Calculated properties

Crystal	Symmetry	Case	Theory	Volume [Å³/atom]	experimental value
VNbN2	P-6m2	-	PBEsol	9.6	-
3C-GaP	-	-	r2SCAN	20.2	volume 20.24 Å³/atom (diffraction)
ReTiSe3Te	P3m1	at p = 6 GPa	r²SCAN+D3(BJ)	20.4	-
Sn4S7Se	P3m1	+1.5% uniaxial strain along [0001]	PET-OMat-S+D3(BJ) (machine-learned potential)	23.4	-
MoNbS3Se	P3m1	-0.5% [1-100] uniaxial strain	PBE+D3(BJ)	18.4	-
ZrHfPb2O6	Fm-3m	-	PBE	14.5	-
CoRuB2	I-4m2	-	PBEsol	8.6	-
Si3C	P-4m2	-	PBE	14.9	-
Sn3Si4Ge7	R3m	-1.6% isotropic strain within the (0001) plane	PBE	24.6	-
HfTi2CN2	Imm2	-	PET-OMAD-S (machine-learned potential)	10.3	-
GaAlN2	P3m1	-	PBE	11.2	-
AlBN2	P-6m2	-	LDA	11.9	-
TiGeO4	P63mc	-	rigid-ion Morse (force field)	22.0	-
hcp Sm	P63/mmc	-	PET-OMat-S (machine-learned potential)	34.3	volume 33.79 Å³/atom (diffraction)
GaInS2	R3m	-	r²SCAN+D3(BJ)	23.7	-
WTi2Si2Ge4	C2	+1.6% [010] uniaxial strain	PBEsol	14.8	-
Hf3SiO4	Imm2	-	PBEsol	12.1	-
Ga2PAs	Pmn21	-	r²SCAN+D3(BJ)-ATM	21.2	-
Sn2Fe	Fmmm	-	PBEsol	18.1	Sn2Fe (I4/mcm): volume 18.97 Å³/atom (diffraction)
V2NbTaO10	Pm	+0.5% isotropic strain within the (100) plane	PBE	16.2	-
B1 MgS	-	-0.5% [001] uniaxial strain	PBEsol	17.3	unstrained MgS (Fm-3m): volume 17.61 Å³/atom (diffraction)
PdTeSe	P3m1	-	rev-vdW-DF2	22.9	-
PbHfO2S	P4/mmm	at 3 GPa	LDA	16.3	-
Cu3Ru3Sc2C2	Pmmm	-	PET-MAD-S 1.6 (machine-learned potential)	13.0	-